First-principles data

Within r²SCAN+D4, ordered ZnS0.75Se0.25 (space group Pmm2, orthorhombic) (remark: without LO-TO splitting) is found to have a top zone-centre optical mode of 334 1/cm. Within DFT-PBEsol, cubic HfO2 (space group Fm-3m) (remark: without LO-TO splitting) is found to have a top zone-centre optical mode of 590 1/cm. In the lab, HfO2 (monoclinic, P21/c) shows a highest zone-centre phonon of 774 cm⁻¹ (highest Raman-active mode, Raman spectroscopy). NaAlS2 (space group C2/c, monoclinic) (on the lattice of InAlS2) was studied in DFT-PBEsol (remark: without LO-TO splitting), where its top zone-centre optical mode equals 500 1/cm. NbAu5 (space group Cmmm, orthorhombic) (-0.8% uniaxial strain along [001]) was studied in DFT-PBEsol (remark: without LO-TO splitting), where its top zone-centre optical mode equals 171 1/cm. Within hybrid DFT (HSE06), CdNiC2O6 (space group R-3, rhombohedral) (remark: without LO-TO splitting) is found to have a top zone-centre optical mode of 1461 1/cm. Within BLYP, ordered Hg0.6Zn0.4Te (space group I-4m2, tetragonal) (remark: without LO-TO splitting) is found to have a top zone-centre optical mode of 168 1/cm. Cd5HgS4Te2 (space group P1, triclinic) was studied in hybrid DFT (HSE06) (remark: without LO-TO splitting), where its top zone-centre optical mode equals 277 1/cm. Within PET-OMat-S (machine-learned potential), CdWN2 (space group P63mc, hexagonal) (on the lattice of ZnWN2) (remark: without LO-TO splitting) is found to have a top zone-centre optical mode of 996 1/cm. RbKGaF5 (space group Pmmm, orthorhombic) was studied in DFT (r2SCAN) (remark: without LO-TO splitting), where its top zone-centre optical mode equals 523 1/cm. Within optPBE-vdW, Sn3Ge8Pb (space group P3m1, trigonal) (remark: without LO-TO splitting) is found to have a top zone-centre optical mode of 241 1/cm. Y2AsSe (space group Pmmn, orthorhombic) was studied in DFT (r2SCAN) (remark: without LO-TO splitting), where its top zone-centre optical mode equals 219 1/cm. CsRbIn2O2 (space group Cm) was studied in hybrid DFT (HSE06) (remark: without LO-TO splitting), where its top zone-centre optical mode equals 400 1/cm. Within r²SCAN+D4, sphalerite (zinc(II) sulfide) (-1% uniaxial strain along [001]) (remark: without LO-TO splitting) is found to have a top zone-centre optical mode of 280 1/cm. When unstrained ZnS (F-43m) is measured, the highest zone-centre phonon is 276.9 cm⁻¹ (inelastic neutron scattering at room temperature). rock salt zinc(II) selenide (+1% biaxial strain in the (001) plane) was studied in DFT (LDA) (remark: without LO-TO splitting), where its top zone-centre optical mode equals 110 1/cm. In experiments on unstrained ZnSe (zinc blende, F-43m), the highest zone-centre phonon is 205 cm⁻¹ (powder, 300 K, Raman scattering). Ti2TaMoNb2C6 (space group C2, monoclinic) was studied in PET-MAD-S 1.6 (machine-learned potential) (remark: without LO-TO splitting), where its top zone-centre optical mode equals 679 1/cm. In3AlP3As (space group Amm2, orthorhombic) (+1.2% biaxial strain in the (010) plane) was studied in DFT (r2SCAN) (remark: without LO-TO splitting), where its top zone-centre optical mode equals 393 1/cm. Within hybrid DFT (HSE06), B19 MoRh (-1.2% uniaxial strain along [010]) (remark: without LO-TO splitting) is found to have a top zone-centre optical mode of 227 1/cm. Within DFT (r2SCAN), Ba2Ir2CuRhB4 (space group C222, orthorhombic) (remark: without LO-TO splitting) is found to have a top zone-centre optical mode of 640 1/cm. Within HISS, TiRuCoGa (space group F-43m, cubic) (at 8 GPa) (remark: without LO-TO splitting) is found to have a top zone-centre optical mode of 304 1/cm. Within DFT-PBEsol, molybdenum trisulphide (MoS3) (space group Imma, orthorhombic) (remark: without LO-TO splitting) is found to have a top zone-centre optical mode of 465 1/cm. ZnScZr2 (space group P4mm, tetragonal) was studied in DFT-PBEsol (remark: without LO-TO splitting), where its top zone-centre optical mode equals 196 1/cm. Cd4Zn2Se2Te3S (space group P1) (+2% biaxial strain in the (100) plane) was studied in MACE-MPA-0 (machine-learned potential) (remark: without LO-TO splitting), where its top zone-centre optical mode equals 242 1/cm. Within DFT-PBEsol, VFe4AlSi2 (space group R-3m, rhombohedral) (-2.25% biaxial strain in the (10-10) plane) (remark: without LO-TO splitting) is found to have a top zone-centre optical mode of 420 1/cm. Within PET-OMat-S (machine-learned potential), ThSi2-type yttrium disilicide (-1.5% biaxial strain in the (110) plane) (remark: without LO-TO splitting) is found to have a top zone-centre optical mode of 412 1/cm.